Simulation summary

[r²SCAN] B1 BaSe: calculated smallest direct gap = 2.561 eV; vs measured: smallest direct gap = 3.66 eV (NaCl type, single crystal, 2 K, direct gap at X point)
[r2SCAN+D3(BJ)] S4 Se4 Sn3 Zr1 (P-3m1, #164): calculated smallest direct gap = 1.359 eV
[HSE06@PBE] Y3Au3Sb4 (I-43d), +2.4% biaxial strain in the (001) plane, other dimensions held: calculated smallest direct gap = 1.024 eV
[B3LYP] Au1 Na1 Te1 (P6_3/mmc, #194), -0.5% axial strain in the [0001] direction: calculated smallest direct gap = 0.588 eV
[HSE06] PbGeSSe (Pmn21), +1.5% shear strain between [001] and [100]: calculated smallest direct gap = 0.737 eV
[PBEsol] cubic GeTe (Fm-3m): calculated smallest direct gap = 0.194 eV
[r²SCAN] Al1 B1 In1 N3 (Cm, #8): calculated smallest direct gap = 2.180 eV
[revPBE] K1 Nb1 Se3 (R3m, #160), at a pressure of 1.5 GPa (remark: doubtful: the gap is so narrow that the bands may be crossed or inverted): calculated smallest direct gap = 0.678 eV
[r²SCAN] NaLaZr2O6 (Fm-3m): calculated smallest direct gap = 3.107 eV
[GW (G0W0 from PBE)] cubic RbPbI3 (Pm-3m, #221), in the unit cell of CsPbI3: calculated smallest direct gap = 2.127 eV
[PBE0@PBE] Cs1 Hg1 Sb1 Se3 (Cmc2_1, #36), (100) biaxial strain, ε = -1%: calculated smallest direct gap = 2.382 eV; vs measured: unstrained Cs1 Hg1 Sb1 Se3 (Cmcm): band gap = 1.6 eV (powder, diffuse reflectance)
[PBE0@PBE] tetragonal Zn3P2: calculated smallest direct gap = 1.683 eV; vs measured: band gap = 1.5 eV
[HSE06] As5 O9 Rb3 (P31m, #157), in the unit cell of Cs3As5O9: calculated smallest direct gap = 4.267 eV
[PBEsol+D3] Cd2SSe (P-4m2), +2% uniaxial strain along [100]: calculated smallest direct gap = 0.880 eV
[HSE06@PBE] In2 N3 Y1 (Immm, #71): calculated smallest direct gap = 1.416 eV
[GLLB-SC] Si3GeSn2 (I-4m2), at 1 GPa: calculated smallest direct gap = 0.579 eV